First-principles data

AM05 gives AlGaNAs (P3m1) (-0.75% uniaxial strain along [0001]) a computed band gap of 0.00 eV. DFT-PBEsol gives V3NbTa2N6 (P-6) (+3% biaxial strain in the (0001) plane, other dimensions held) an energy relative to the unstrained cell of 40.78 meV/atom and a mean in-plane stress, positive in tension of 20.09 GPa. GLLB-SC gives GaAlIn2O6 (R3) (+1.5% shear strain between [1-100] and [0001]) (remark: doubtful) a hole mass (harmonic mean over directions) of 1.799 m_e. TPSS predicts that FeCo (C2/c) has a density of states within about 0.4 eV of the Fermi level of 0.652 states/eV per atom, a spin polarisation near the Fermi level of -53.28 % and a largest spin moment on one atom of 2.679 μB. Experiment gives FeCo (CuZn type, Pm-3m) an ordered moment of 3 μB (for Fe, ordered state). DFT-PBEsol gives CrZr2HfF12 (R-3m) (+3.6% biaxial strain in the (0001) plane) (remark: doubtful) a density of states within about 0.4 eV of the Fermi level of 0.582 states/eV per atom and a spin polarisation near the Fermi level of 30.98 %. DFT-PBE gives Ta2AlLaO8 (C2) a lattice constant a of 6.670 Å, a lattice constant b of 11.81 Å, a lattice constant c of 4.978 Å, a density of 6.719 g/cm³, a mean distance to the nearest neighbour of 1.935 Å and a β of the conventional cell of 124.3 °. DFT-PBEsol predicts that NbTiBa2O6 (P4/mmm) has an energy of formation of -3.15 eV per atom. DFT-PBEsol predicts that CsCl-type MnPd (+3% biaxial strain in the (110) plane) has a net moment of 0.00 μB per atom. MACE-MPA-0 (machine-learned potential) gives CaRhO2S (P4/mmm) a shear modulus (Hill average) of 34.75 GPa, a Young's modulus (Hill average) of 91.55 GPa, an elastic constant C11 of 226.9 GPa, an elastic constant C12 of 123.2 GPa, an elastic constant C13 of 39.67 GPa and an elastic constant C33 of 69.31 GPa. DFT-PBE gives wurtzite MgO (P63mc) a computed band gap of 3.41 eV. Experiment gives MgO (cubic, Fm-3m) a band gap of 7.5 eV. MACE-MPA-0 (machine-learned potential) predicts that rutile TiO2 (P42/mnm) (+2% uniaxial strain along [001]) has an energy relative to the unstrained cell of 4.409 meV/atom and a uniaxial stress, positive in tension of 6.568 GPa. EAM (force field) predicts that Ag (Im-3m) has a volume of 17.7 Å³ per atom. As measured, Ag (Fm-3m) has a volume of 17.05 Å³/atom (293 K, diffraction). DFT (LDA) predicts that Mg3Zn2Cd3Te8 (Pm) has a volume of 30.9 Å³ per atom. DFT-PBE gives WZrO5 (Pmm2) (at 5 GPa) a longest distance from Zr to its first shell of neighbours of 2.164 Å and a change in volume of -6.871 %. MACE-MPA-0 (machine-learned potential) predicts that TiSiC2 (P-4m2) has an elastic constant C44 of 61.03 GPa, a Poisson's ratio (Hill average) of 0.373, a longitudinal speed of sound in a polycrystal of 7.798 km/s, a transverse speed of sound in a polycrystal of 3.510 km/s and an elastic Debye temperature of 521.2 K. revPBE predicts that bcc Ti has a volume of 17.5 Å³ per atom. As measured, it has a volume of 17.68 Å³/atom (298 K, diffraction).